With DFT (r2SCAN), we obtain for PtAg₅ [P6̄m2, hexagonal] a cell length a of 2.850 angstrom, a cell length c of 14.32 angstrom, a density ρ of 12.10 g/cm³ and a mean nearest-neighbour (NN) spacing of 2.850 angstrom.
In the lab, unstrained BaBr2 (Pnma) shows a density of 4781 kg/m³ (297 K). Calculations on hexagonal BaBr2 [P-62m] (-3% uniaxial strain along [1-100]) with DFT (r2SCAN) yield a cell length a of 8.383 angstrom, a cell length c of 4.928 angstrom, a density ρ of 4.830 g/cm³, a mean nearest-neighbour (NN) spacing of 3.285 angstrom, a shortest Br–neighbor distance in the first coordination shell of 3.180 angstrom and a distance from Br to its farthest first-shell neighbor of 3.933 angstrom.
Experimentally, NiSi2P3 (Imm2) has a = 3.505, b = 11.071, c = 5.307 Å (X-ray diffraction, on the paper's own axes). Calculations on NiSi₂P₃ [Imm2, orthorhombic] with DFT (r2SCAN) yield a cell length a of 3.517 angstrom, a b lattice parameter of 11.08 angstrom, a cell length c of 5.281 angstrom, a density ρ of 3.355 g/cm³ and a mean nearest-neighbour (NN) spacing of 2.206 angstrom.
Calculations on In₂Al₃As₅ [I4̄m2, tetragonal] (at 1 GPa) with hybrid DFT (HSE06) yield a cell length a of 4.114 angstrom, a cell length c of 29.11 angstrom, a density ρ of 4.619 g/cm³ and a mean nearest-neighbour (NN) spacing of 2.492 angstrom.
Calculations on InAl₃Se₄ [P6₃mc, hexagonal] (at 3 GPa) with r2SCAN+D3(BJ) yield a cell length a of 3.741 angstrom, a cell length c of 31.66 angstrom, a density ρ of 4.428 g/cm³, a mean nearest-neighbour (NN) spacing of 2.469 angstrom, a shortest Al–neighbor distance in the first coordination shell of 2.429 angstrom and a distance from Al to its farthest first-shell neighbor of 2.622 angstrom.
With DFT (r2SCAN), we obtain for B₃PAsSb [Cm, monoclinic] (ε_[100] = -0.8%, uniaxial) a cell length a of 11.29 angstrom, a b lattice parameter of 3.428 angstrom, a cell length c of 4.866 angstrom, a density ρ of 5.067 g/cm³, a mean nearest-neighbour (NN) spacing of 2.024 angstrom and a shortest Sb–neighbor distance in the first coordination shell of 2.212 angstrom.
Calculations on Al₃BNP₃ [Cm, monoclinic] with DFT (r2SCAN) yield a cell length a of 11.69 angstrom, a b lattice parameter of 3.507 angstrom, a cell length c of 6.178 angstrom, a density ρ of 2.638 g/cm³, a mean nearest-neighbour (NN) spacing of 1.987 angstrom and a conventional unit cell angle β of 99.01 degrees.
With DFT (r2SCAN), we obtain for MgNb₂Ni₃ [P4/mmm, tetragonal] (ε_biax = -1.6% in the (001) plane) a cell length a of 2.721 angstrom, a cell length c of 11.09 angstrom, a density ρ of 7.811 g/cm³, a mean nearest-neighbour (NN) spacing of 2.657 angstrom, a shortest Ni–neighbor distance in the first coordination shell of 2.636 angstrom and a distance from Ni to its farthest first-shell neighbor of 2.721 angstrom.
Calculations on Rb₂LiIrCl₆ [I4/m, tetragonal] with DFT-PBEsol yield a cell length a of 6.928 angstrom, a cell length c of 9.837 angstrom, a density ρ of 4.100 g/cm³ and a mean nearest-neighbour (NN) spacing of 2.577 angstrom.
With r2SCAN+D3(BJ), we obtain for In4Se2S [R-3m] (at 1.5 GPa) a cell length a of 4.011 angstrom, a cell length c of 36.32 angstrom, a density ρ of 6.391 g/cm³, a mean nearest-neighbour (NN) spacing of 2.816 angstrom and a mean first-shell distance at the In site of 2.863 angstrom.
When Ti3Ir (Pm-3n) is measured, a = 5.01 Å (A15). With DFT (r2SCAN), we obtain for A15 Ti₃Ir a cell length a of 4.995 angstrom, a density ρ of 8.947 g/cm³, a mean nearest-neighbour (NN) spacing of 2.571 angstrom, a shortest Ir–neighbor distance in the first coordination shell of 2.793 angstrom and a distance from Ir to its farthest first-shell neighbor of 2.793 angstrom.
Experiment gives unstrained GeO2 (alpha-quartz type, P3221) a = 4.987, c = 5.652 Å (300 K, diffraction). Experiment gives unstrained GeO2 (hexagonal, P3121) a density of 4.25 g/cm³ (298 K). With DFT (r2SCAN), we obtain for α-quartz germanium dioxide (ε_biax = +1.5% in the (0001) plane) a cell length a of 5.063 angstrom, a cell length c of 5.636 angstrom, a density ρ of 4.166 g/cm³, a mean nearest-neighbour (NN) spacing of 1.743 angstrom, a shortest O–neighbor distance in the first coordination shell of 1.743 angstrom and a distance from O to its farthest first-shell neighbor of 1.749 angstrom.
Calculations on ScHf3Zr2 [P-62m] with DFT (r2SCAN) yield a cell length a of 5.592 angstrom, a cell length c of 5.078 angstrom, a density ρ of 9.211 g/cm³ and a mean nearest-neighbour (NN) spacing of 3.147 angstrom.
As measured, GeS (amorphous) has a density of 3.31 g/cm³. With r2SCAN+rVV10, we obtain for germanium monosulfide (GeS) [P3m1, trigonal] a cell length a of 3.465 angstrom, a cell length c of 4.532 angstrom, a density ρ of 3.688 g/cm³ and a mean nearest-neighbour (NN) spacing of 2.413 angstrom.
Calculations on Cr₃Cu₂ [I4/mmm, tetragonal] (at 4 GPa) with DFT (r2SCAN) (remark: doubtful) yield a cell length a of 2.977 angstrom, a cell length c of 13.99 angstrom, a density ρ of 7.581 g/cm³, a mean nearest-neighbour (NN) spacing of 2.507 angstrom and a mean first-shell distance at the Cr site of 2.678 angstrom.
Calculations on Ga₃Al₂AsSb₄ [Imm2, orthorhombic] (ε_[010] = -0.75%, uniaxial) with hybrid DFT (HSE06) yield a cell length a of 4.285 angstrom, a b lattice parameter of 4.256 angstrom, a cell length c of 30.36 angstrom, a density ρ of 4.949 g/cm³, a mean nearest-neighbour (NN) spacing of 2.607 angstrom and a shortest As–neighbor distance in the first coordination shell of 2.523 angstrom.